crystal & space group & method & remark & result & experiment \\
\hline
Ni2P & P-62m & RPBE & - & volume 11.5 Å³/atom & volume = 11.17 Å³/atom (diffraction) \\
CsSmCdSe$_3$ & Cmcm & vdW-DF-cx & - & lattice constant a 4.284 Å; lattice constant b 15.760 Å; lattice constant c 11.138 Å & a = 4.3, b = 15.779, c = 11.201 Å (153 K, diffraction, on the paper's own axes) \\
Li$_2$PbGeS$_4$ & I$\bar{4}$2m & vdW-DF2 & - & formation energy -0.96 eV/atom & - \\
BaHgSe2 & Pmc21 & r²SCAN-L & - & lattice constant a 4.410 Å; lattice constant b 15.021 Å; lattice constant c 7.672 Å & a = 4.358, b = 14.881, c = 7.59 Å (153 K, diffraction, on the paper's own axes) \\
Bi2Mo2O9 & P21/c & RPBE & the highest polar mode's & TO phonon at Γ 915 cm⁻¹ & - \\
antifluorite Na$_2$Te & - & r²SCAN0 & - & theoretical least direct gap 3.85 eV & - \\
double perovskite Ba$_2$YTaO$_6$ & Fm$\bar{3}$m & HSE06+D3 & - & lattice constant a 8.374 Å & a = 8.42 Å (laboratory powder X-ray diffraction) \\
B6P & R-3m & PBE0 & - & lattice constant a 5.965 Å; lattice constant c 11.791 Å & a = 5.984, c = 11.85 Å (rhombohedral) \\